Computed values

optB88-vdW predicts that a S atom occupying a Br lattice site in ordered KBr0.75Cl0.25 (Im-3m) (1 in 12) (remark: doubtful: it includes the strain energy of another functional's geometry) has a substitution energy of 2.99 eV.
Experiment gives bulk TaP (I41md) a band gap of 0 eV (metallic, no gap). HSEsol predicts that the (110) surface of TaP (I41md) (4.7 Å film) has a calculated band gap of 0.00 eV.
DFT (LDA) predicts that the (100) surface of CuAl5 (Cmmm) (3.9 Å film) has a work function of 4.25 eV.
DFT (LDA) gives a two-dimensional (2D) nanosheet of ordered Sn0.5Ge0.5S2 (P2/m) (3 layers) an electron affinity of 5.74 eV.
DFT (PBEsol) predicts that Bi2FeO6Sc (R3) has a lattice constant a of 5.644 Å, a lattice constant c of 14.07 Å, a density of 7.891 g/cm³, a mean distance to the nearest neighbour of 2.060 Å and a mean distance from Bi to its 6 nearest neighbours of 2.385 Å.
DFT (PBE) gives the (010) surface of Nb2CN (C2/m) (4.7 Å film) a density of states within about 0.2 eV of the Fermi level of 0.597 states/eV per atom.
rSCAN predicts that ε-indium sulphide (0001) (5.9 Å film) has an electron affinity of 4.38 eV.
PBE+D3(BJ) predicts that a neutral Te vacancy defect in ordered InTe0.5Se0.5 (R3m) (28-atom cell, from the pure elements) has a formation energy of 1.48 eV.
DFT (PBEsol) predicts that a B atom occupying a N lattice site in ε-tantalum mononitride (P-62m) (1 in 18) has a lattice constant a of 5.211 Å, a lattice constant c of 2.901 Å, a mean distance from the doped site to its 5 nearest neighbours of 2.160 Å and a change in volume per atom of 0.808 %.
DFT (LDA) gives a neutral S-on-Mo antisite (next to 6 S) in ordered MoS1.5Se0.5 (P3m1) (24-atom cell) (remark: doubtful) a net spin moment of the cell of 0.380 μB and a largest spin moment on one atom of 0.076 μB.
DFT (r2SCAN) gives a neutral C vacancy in In2CN (R-3m) (28-atom cell, from the pure elements) a formation energy of -3.29 eV.
r2SCAN+rVV10 gives a two-dimensional (2D) nanosheet of MoSSe3Sn (Cm) (1 layer) a work function of 5.52 eV.